First-principles data

When monoclinic HfPtS4 in P2/m is calculated with rev-vdW-DF2 (remark: doubtful: it includes the strain energy of another functional's geometry), the energy of formation is -1.09 eV/atom.
When LaBiAl2O6 in I-42m (-0.75% biaxial strain in the (001) plane) is calculated with DFT-PBE, the lattice constant a is 5.330 Å, the lattice constant c is 7.734 Å, the density is 7.524 g/cm³, the mean distance to the nearest neighbour is 2.032 Å, the shortest distance from Bi to its first shell of neighbours is 2.474 Å and the longest distance from Bi to its first shell of neighbours is 2.941 Å.
We ran LAK on monoclinic Zr4GeSb7 in Pm (+1.6% biaxial strain in the (001) plane) and found that its density of states within about 0.4 eV of the Fermi level is 0.283 states/eV per atom.
When tetragonal Mg2SSe in P-4m2 is calculated with DFT-PBE, the energy of formation is -1.34 eV/atom.
When rhombohedral Sb3AsSe3 in R3m (+2.4% uniaxial strain along [1-100]) is calculated with PBE+D3(BJ), the lattice constant a is 10.48 Å, the lattice constant c is 6.509 Å, the density is 5.528 g/cm³, the mean distance to the nearest neighbour is 2.486 Å, the shortest distance from Se to its first shell of neighbours is 2.405 Å and the longest distance from Se to its first shell of neighbours is 2.591 Å.
We ran DFT-PBEsol on monoclinic Hf2TiTaN4 in P2/m and found that its density of states within about 0.2 eV of the Fermi level is 0.386 states/eV per atom.
In the lab, SrTiO3 (I4/mcm) shows a band gap of 3.22 eV (perovskite, single crystal, 8 K, photoluminescence). We ran DFT-PBEsol on tetragonal SrTiO3 and found that its calculated band gap is 1.92 eV.
When rhombohedral SbGaSe2Te in R3m is calculated with PBE+D3(BJ), the energy of formation is -0.26 eV/atom.
We ran PBEsol0 on triclinic In2Ga4ScAlSe12 in P1 (+1.5% biaxial strain in the (010) plane, other dimensions held) (remark: doubtful: it includes the strain energy of another functional's geometry) and found that its energy relative to the unstrained cell is 7.148 meV/atom.
When trigonal GeSi3C3Sn in P3m1 (+1% biaxial strain in the (0001) plane) is calculated with GFN1-xTB (tight binding), the density of states within about 0.4 eV of the Fermi level is 0.116 states/eV per atom, the energy relative to the unstrained cell is 3.140 meV/atom and the mean in-plane stress, positive in tension is 3.505 GPa.
We ran PET-OMat-S (machine-learned potential) on tetragonal Ba2CeWS6 in P4/mmm and found that its shear modulus (Hill average) is 27.00 GPa, its Young's modulus (Hill average) is 70.64 GPa, its elastic constant C11 is 111.3 GPa, its elastic constant C12 is 34.91 GPa, its elastic constant C13 is 32.11 GPa and its elastic constant C33 is 132.0 GPa.
When rhombohedral Sc4InN5 in R-3m (-1.5% uniaxial strain along [11-20]) is calculated with DFT-PBEsol, the volume is 11.4 Å³/atom.